First-principles data

Task: estimate the r²SCAN result for Ca3In2N4 in C2/c.
Answer: electronic permittivity 6.47, lowest optical vibration at Γ 57 cm⁻¹, highest vibration at Γ, with the longitudinal shift 652 cm⁻¹ and mean frequency of the polar vibrations 130 cm⁻¹

Task: estimate the PBEsol result for TlPaO4 in P-4m2.
Answer: electronic permittivity 7.09, lowest optical vibration at Γ 55 cm⁻¹ and highest vibration at Γ, with the longitudinal shift 590 cm⁻¹

Q: What does r²SCAN give for SnF3 in R-3?
A: The electronic permittivity is 2.62, the lowest optical vibration at Γ is 85 cm⁻¹, the highest vibration at Γ, with the longitudinal shift is 592 cm⁻¹ and the mean frequency of the polar vibrations is 116 cm⁻¹.

Task: estimate the r²SCAN result for GaPO4 in I-4.
Answer: electronic permittivity 2.36, lowest optical vibration at Γ 139 cm⁻¹ and highest vibration at Γ, with the longitudinal shift 1178 cm⁻¹
Experiment gives GaPO4 (P3121) an electronic permittivity of 2.57 (optical).

Task: estimate the r²SCAN result for Ca5Ti2Sb6 in Pbam.
Answer: electronic permittivity 11.96, lowest optical vibration at Γ 42 cm⁻¹ and highest vibration at Γ, with the longitudinal shift 289 cm⁻¹

Q: What does r²SCAN give for K8Cr4UO18(NO3)2 in P-1?
A: The electronic permittivity is 2.76, the lowest optical vibration is 47 cm⁻¹, the highest vibration at Γ, with the longitudinal shift is 1425 cm⁻¹ and the polar coupling factor 1/ε∞ − 1/ε0 is 0.220.

Q: What does r²SCAN give for K2TiO3 in Pna21?
A: The electronic permittivity is 2.80.

Q: What does r²SCAN give for KBiF6 in Ia-3?
A: The electronic permittivity is 2.14.